Calculated properties

Compound & Space group & System & Functional & Remark & Result & observed \\
\hline
LaBi & P4/mmm & at 6 GPa & DFT-PBEsol & - & V/N 28.4 Å³ per atom & - \\
La3RhAl3Sn2 intermetallic & P-62m & - & mBEEF & - & electronic density of states near the Fermi level (within about 0.2 eV) 0.377 states/eV per atom & - \\
hexachlorobenzene (C6Cl6) & - & - & DFT (LDA) & - & V/N 16.6 Å³ per atom & - \\
In2Al2NAs3 & Pmm2 & - & mBEEF & - & electronic density of states near the Fermi level (within about 0.2 eV) 0.021 states/eV per atom & - \\
Ag3Ru4 intermetallic & R-3m & - & DFT-PBEsol & - & mass per unit volume 11.69 g/cc; ⟨dNN⟩ 2.614 Å; lattice parameter a 2.726 Å; c-axis lattice parameter 48.20 Å; average distance from the Ru site to its 12 nearest neighbors 2.716 Å & - \\
C13H12N2O2 & P-1 & +0.8% biaxial strain in the (001) plane & r2SCAN+D4 & - & V/N 9.4 Å³ per atom & unstrained C13H12N2O2 (P-1): volume 10.06 Å³/atom (298 K, diffraction) \\
Sc2Pd2Pb intermetallic & P4/mbm & -3% biaxial strain in the (110) plane & DFT-PBEsol & doubtful & electronic density of states near the Fermi level (within about 0.2 eV) 0.436 states/eV per atom & - \\
Be3Zn3Se4Te2 & P3m1 & - & DFT-PBEsol & - & ΔHf -0.55 eV atom⁻¹ & - \\
Li2Ti7Nb6O30 (lithium titanium niobium oxide) & P3 & -4.5% uniaxial strain along [1-100] & DFT-r2SCAN & - & V/N 11.5 Å³ per atom & - \\
C2H12Ga2N2 & P21/c & +0.75% shear strain between [001] and [010] & HSE06+D3 & - & calculated band-gap energy 6.07 eV & - \\
Al3Se3S & R-3m & - & DFT-r2SCAN & - & electronic density of states near the Fermi level (within about 0.4 eV) 0.251 states/eV per atom; G_VRH 23.42 GPa; polycrystalline Young's modulus (Hill) 63.55 GPa; second-order elastic constant C11 108.4 GPa; second-order elastic constant C12 55.29 GPa; second-order elastic constant C13 52.99 GPa & - \\
Tl8Al intermetallic & I4/mmm & - & DFT-PBEsol & - & second-order elastic constant C33 46.87 GPa; second-order elastic constant C44 11.27 GPa; Poisson's ratio (Hill) 0.416 & - \\